Computed values

## tetragonal Os4Mg10SiH24 (No. 87)
r2SCAN results
volume: 9.2 Å³/atom

## orthorhombic SnInRh2La2Ge2 (No. 71)
r2SCAN results
volume: 22.6 Å³/atom

## tetragonal Al2Sr (No. 129)
r2SCAN results
volume: 26.3 Å³/atom

## LaBSe3 (Pna21)
r2SCAN+rVV10 results
volume: 23.8 Å³/atom

## trigonal AlGa3Se4 (No. 156)
r2SCAN+rVV10 results
volume: 24.6 Å³/atom

## tetragonal HgCuTi2 (No. 99)
r2SCAN results
volume: 16.4 Å³/atom

## hexagonal Ta3CsSe6 (No. 189)
PBE results
volume: 29.8 Å³/atom

## orthorhombic PdK2O2 (No. 71)
r2SCAN results
volume: 16.1 Å³/atom

## trigonal Sn6Ni6Ta5 (No. 144)
r2SCAN results
volume: 18.3 Å³/atom

## cubic GaPt (No. 221)
r2SCAN results
volume: 14.8 Å³/atom

## Mn2FeNbO6 (R3)
r2SCAN+U results
volume: 11.2 Å³/atom

## orthorhombic CoGd2BaO5 (No. 71)
r2SCAN+U results
volume: 14.3 Å³/atom
experiment: volume = 14.26 Å³/atom (diffraction)

## r-BN (R3m)
HSE06+D3 results
volume: 8.8 Å³/atom
experiment: BN (F-43m): volume = 5.91 Å³/atom (diffraction)

## hexagonal Mo2ZrCdS6 (No. 193)
r2SCAN results
volume: 19.2 Å³/atom

## tetragonal Pd2B (No. 140)
PBE results
volume: 12.0 Å³/atom
experiment: Pd2B (Pnnm): volume = 12.47 Å³/atom (diffraction)

## trigonal MgLiNaSe2 (No. 156)
HSE06 results
volume: 22.4 Å³/atom

## rhombohedral iridium(III) oxide (No. 167)
r2SCAN results
volume: 11.0 Å³/atom

## tetragonal magnesium gallium selenide (No. 121)
r2SCAN+rVV10 results
volume: 24.9 Å³/atom

## YPd (Cmcm)
r2SCAN results
volume: 22.3 Å³/atom

## monoclinic TlBF6 (No. 14)
r2SCAN+rVV10 results
volume: 12.3 Å³/atom

## hexagonal PbPt2Cs (No. 194)
r2SCAN+rVV10 results
volume: 30.6 Å³/atom

## BaThIr7 (R-3m)
PBE results
volume: 18.9 Å³/atom

## RaBaPt2P2 (P-3m1)
r2SCAN results
volume: 24.8 Å³/atom

## Ti2CF2 (R-3m)
rev-vdW-DF2 results
volume: 11.4 Å³/atom

## Sc2ZnS4 thiospinel
r2SCAN results
volume: 20.6 Å³/atom

## CsBaBiF6 (Cmcm)
r2SCAN results
volume: 19.2 Å³/atom

## rhombohedral strontium subnitride (No. 166), no spin
r2SCAN results
volume: 29.8 Å³/atom

## In2ZrI6 (P21/c)
r2SCAN+rVV10 results
volume: 39.0 Å³/atom

## triclinic Be3HCO3(OH) (No. 1)
r2SCAN results
volume: 6.7 Å³/atom

## trigonal Sr8NaN4I5 (No. 164)
r2SCAN results
volume: 27.5 Å³/atom

## tetragonal Zn2PtPd (No. 123)
PBEsol results
volume: 13.8 Å³/atom

## trigonal InAcI (No. 164)
vdW-DF-cx results
volume: 38.2 Å³/atom